First-principles data

When tetragonal Ta5W3 [P4/mmm] ([001] axis strained by -2.4%, remaining dimensions unchanged) is calculated with r2SCAN meta-GGA, the calculated band gap is 0.0 eV.
We ran DFT (PBEsol) on monoclinic Hg2SnBi5 [Cm] and found that its calculated band gap is 0.0 eV.
When rhombohedral KZrS2 [R-3m] is calculated with HSE06 hybrid DFT, the calculated band gap is 0.0 eV.
We ran HSE06 hybrid DFT on tetragonal ordered Cd0.8Mg0.2Se [I-4] and found that its calculated band gap is 1.9 eV.
When WC-type RuB is calculated with HSE06 hybrid DFT, the calculated band gap is 0.0 eV.
We ran HSE06 hybrid DFT on orthorhombic In3B2As5 [Imm2] (-1.5% (100) biaxial strain) and found that its calculated band gap is 0.7 eV.
When monoclinic MoCrSb4 [Cm] ((001) in-plane biaxial strain of +2.4%, no out-of-plane cell relaxation) is calculated with HISS, the calculated band gap is 0.0 eV.
As measured, unstrained Bi2Te2S (R-3m) has a band gap of 0.22 eV (polycrystal, from the Seebeck coefficient against temperature). We ran M06-SX on tetradymite Bi2Te2S (shear strain of +4.5% between the [1-100] and [0001] directions) and found that its calculated band gap is 0.8 eV.